DFT results

Compound; Space group; System; Method; Remark; Result; experimental value
Pt2Si3 (platinum silicide); P-3m1, no. 164; -; SCAN; -; density of states within about 0.2 eV of the Fermi energy 0.412 states/eV per atom; -
ScPb2NbO6 (scandium lead niobium oxide); P4/mmm, no. 123; -; PET-OMat-S (machine-learned potential); without LO-TO splitting; highest phonon wavenumber at q = 0 (without LO–TO splitting) 715 cm⁻¹; -
FePt6Ni intermetallic; P4/mmm, no. 123; ε_biax = +2% in the (001) plane; r²SCAN; -; magnetic moment 0.28 μ_B/atom; -
TaRuCoGa intermetallic; P-43m, no. 215; -; HSE06; doubtful: it includes the strain energy of another functional's geometry; formation energy -0.60 eV per atom; -
Sr2Cu2Cr2TeS5; Pm, no. 6; -; PET-OMat-S (machine-learned potential); without LO-TO splitting; highest phonon wavenumber at q = 0 (without LO–TO splitting) 306 cm⁻¹; -
Ba2La2Cu2Se3S3; Pm, no. 6; ε_biax = +1.5% in the (001) plane; PET-MAD-S 1.6+D3(BJ) (machine-learned potential); -; volume 27.9 A^3/atom; -
Zn2In3AlO8 (zinc indium aluminum oxide); R-3m, no. 166; -; HSEsol; -; calculated VBM–CBM gap 3.20 eV; -
Mg2CdHgSeTe3; Pm; -; AM05; -; harmonic mean of the directional hole effective masses 0.364 m₀; -
Ge3SnC4; Pm, no. 6; -; HSE06; doubtful: it includes the strain energy of another functional's geometry; formation energy 0.97 eV per atom; -
SrCu2O3 (strontium copper oxide); Pmmn, no. 59; ε_[001] = -3%, uniaxial; GGA-PBEsol; -; "a-axis length 3.928 angstrom; lattice parameter b 11.48 angstrom; length of lattice vector c 3.395 angstrom; mass per unit volume 5.701 g/cm3; nearest-neighbor distance averaged over all atoms 2.003 angstrom; minimum distance from Cu to its nearest neighbors 1.883 angstrom"; -
gallium monosulfide; R-3m, no. 166; at 2 GPa; HSE06+D3; -; calculated VBM–CBM gap 2.22 eV; GaS (3-layer polytype, R-3m): band gap 2.55 eV (film, room-temperature photoluminescence)
Pb3CdS2Se2; R3m; -; PET-OMAD-S (machine-learned potential); -; incompressibility 55 GPa; -
Ba4SnGeBi4; Cm, no. 8; +2.4% biaxial strain in (010), no Poisson relaxation; optPBE-vdW; -; "E_strain 7.714 meV/atom; mean in-plane stress σ_∥ (positive = tensile) 1.333 GPa"; -
Ti3Pt2NiSi3 (titanium platinum nickel silicide); P3m1, no. 156; -; r²SCAN; -; harmonic mean of the directional hole effective masses 2.054 m₀; -
Ba4AgP; P2/m; -; r²SCAN; -; "mass per unit volume 3.723 g/cm3; nearest-neighbor distance averaged over all atoms 3.198 angstrom; a-axis length 7.915 angstrom; lattice parameter b 4.693 angstrom; length of lattice vector c 8.264 angstrom; conventional unit-cell parameter β 90.52 deg"; -
Ba2LuRuO6; P4/mmm; -; r²SCAN; -; magnetic moment 0.28 μ_B/atom; -